DFT results

formula	symmetry	case	functional	remark	cell volume per atom [A^3/atom]	experiment
orthorhombic GeZnSSe	Pmm2, #25	-	DFT-PBE	-	21	-
cubic W₃GaN	Pm3̄m, #221	-3.6% uniaxial strain along [001]	PET-OMat-S (machine-learned potential)	-	14	-
monoclinic NbMo₃C₂N₂	Pm, #6	-1.6% biaxial strain in the (010) plane	DFT (r2SCAN)	-	10	-
tetragonal ScInAl₂As₄	P4/mmm, #123	-	PET-OMAD-S (machine-learned potential)	-	20	-
4H-Ge	-	+2.25% biaxial strain in the (0001) plane	CHGNet 0.3.0 (machine-learned potential)	-	24	unstrained Ge (Fd-3m): volume = 22.64 Å³/atom (298 K, diffraction)
GaN	-	+2.4% biaxial strain in the (10-10) plane	DFT (LDA)	-	12	unstrained GaN (P63mc): volume = 11.52 Å³/atom (diffraction)
orthorhombic SnGeO₄	Cmmm, #65	at 5 GPa	rev-vdW-DF2	-	11	-
ZrCoH3	Cmcm	spins ferromagnetic	DFT-PBEsol	doubtful: the k-mesh, or the interpolation on it, may be too coarse	8	-